Computed values

* La4RhAg3 intermetallic in Pmm2: hybrid DFT (HSE06) volume 28 Å³/atom
* PtNi2Ga in I-4m2, at 2.5 GPa: DFT (r2SCAN) volume 12 Å³/atom
* Pt5PbP in P4/mmm: DFT (PBEsol) volume 16 Å³/atom
* MoW3S8 in Imm2, -1.5% uniaxial strain along [100]: r2SCAN+D3(BJ) volume 18 Å³/atom
* NaBaSrO6At in F-43m: DFT (r2SCAN) volume 15 Å³/atom
* GeMg2P4Sn in I-4: HSE03 volume 23 Å³/atom
* P2TeZr2 in Immm: DFT (r2SCAN) volume 25 Å³/atom
* Pt3Ag5 intermetallic in Cmmm: DFT (r2SCAN) volume 16 Å³/atom
* cadmium mercury oxide (CdHgO2) in I-42d: SevenNet-0 (machine-learned potential) volume 18 Å³/atom; vs observed: CdHgO2 (C2/m): volume = 15.04 Å³/atom (diffraction)
* aluminum gallium arsenide (Al4GaAs5) in I-4: GFN1-xTB (tight binding) volume 22 Å³/atom
* SrPb2Se3 in Immm: DFT (r2SCAN) volume 30 Å³/atom
* Cu5Zn2Al intermetallic in I4/mmm: vdW-DF3-opt2 volume 12 Å³/atom